DFT results

Compound & Symmetry & System & measured & Theory & Result \\
\hline
K₂CoH₇ & Cmcm & NM calculation & - & r2SCAN & density 1.92 g/cm³; cohesive energy 2.46 eV/atom \\
Co3O2(BO3) & P2/m & - & Co3O2(BO3) (Pbam): ordered moment 3.8 μB (for Co, the largest of four cobalt sites, at a low temperature, by neutron diffraction) & r2SCAN+U & largest atomic moment 2.53 μB; size of the spin polarisation at Fermi level 100 % \\
CsLiCd₃Te₄ & R3m & - & - & HSE06 & computed least direct gap 1.65 eV \\
Eu2BrClF2 & P4mm & - & - & PBEsol & energy to lift an f electron into the empty bands, in the Hubbard-I limit 3.4 eV \\
Zn₂GaHf₂N₅ & R3m & - & - & r2SCAN+rVV10 & formation energy -1.1 eV/atom \\
Sc₂Ti₃B₄N₃ & P-3m1 & - & - & PBE & energy above competing phases 23 meV/atom \\
KAsSeS & Cm & - & - & DD-r2SCANH with spin-orbit coupling & computed band gap 1.0 eV \\
Mg₇Mn₂O₉ & P-31m & - & - & r2SCAN+U & formation energy -2.8 eV/atom \\